Calculated properties

* Lu2B (P-3m1): DFT-r2SCAN maximum local magnetic moment 0.06 μ_B, saturation magnetization 0.00 T, absolute spin polarisation at the Fermi level 0.0 %, E(lowest non-FM order) − E(FM) -10 meV per magnetic atom
* Hg₂Na₃Pb₂Tb (No. 69): DFT-r2SCAN E_f -0.37 eV per atom
* GeMoY (No. 129): DFT-r2SCAN theoretical density 7.16 g/cm³, E_coh 5.09 eV per atom, DOS at the Fermi level 0.58 per eV per atom
* AsLaTe (No. 62): DFT-r2SCAN V/N 28.9 Å^3/atom [expt.: volume 28.05 Å³/atom (153 K, diffraction)]